Computed values

compound	space group	measured	functional	remark	formation energy from the elements [eV/atom]
Cu4Zn4AsP3	P-43m	-	SevenNet-0 (machine-learned potential)	-	-0.08
Mn2AlAs3	No. 187	-	PBEsol	-	-0.08
Cd6S5Se	No. 156	-	PBE	doubtful: it includes the strain energy of another functional's geometry	-0.65
Mo3Mn3IrPt	No. 6	-	LDA	-	-0.09
NaAgO4	No. 10	-	PBEsol	doubtful	-0.46
Hf6AlSiC4	No. 187	-	r²SCAN	doubtful: it includes the strain energy of another functional's geometry	-0.99
Al4P3N	No. 215	-	PBEsol	-	-0.64
LiMn2O4	No. 74	LiMn2O4 (Fd-3m): formation enthalpy -1381 kJ/mol (298 K)	r²SCAN	not the ground state; doubtful: it includes the strain energy of another functional's geometry	-2.00
Li2HgSn	No. 216	-	PET-OMAD-S (machine-learned potential)	-	-0.39
InAlP2	Pmc21	-	TPSS	doubtful: it includes the strain energy of another functional's geometry	-0.41
GeZr2O6	C2	-	PBE	-	-2.66
In2SnO5	No. 62	-	SevenNet-l3i5 (machine-learned potential)	-	-1.45
W3ZrS4Se4	No. 187	-	MACE-MPA-0 (machine-learned potential)	doubtful: it includes the strain energy of another functional's geometry	-0.73
MnRuNiGe	No. 216	-	PBEsol	-	-0.17
TaNbW5Mo	R3m	-	r²SCAN	-	-0.07
ZnSnN2	No. 187	-	MACE-MPA-0 (machine-learned potential)	doubtful: it includes the strain energy of another functional's geometry	0.68
In2Ga5As7	No. 160	-	LDA	-	-0.27
Sn3SiO8	C2	-	PBEsol	-	-1.85
HgCd7S6Te2	No. 156	-	SevenNet-0 (machine-learned potential)	-	-0.51
LiZrNbAg	Pmm2	-	SevenNet-l3i5 (machine-learned potential)	-	0.23
TaPtAl2	No. 139	-	r²SCAN	doubtful: it includes the strain energy of another functional's geometry	-0.32
Mo3Te	No. 225	-	r²SCAN	doubtful: it includes the strain energy of another functional's geometry	0.53
Pt2SeTe3	C2/m	-	WC	doubtful: it includes the strain energy of another functional's geometry	-0.41
InGaSe2	R3m	-	r²SCAN+D3(BJ)	doubtful: it includes the strain energy of another functional's geometry	-0.65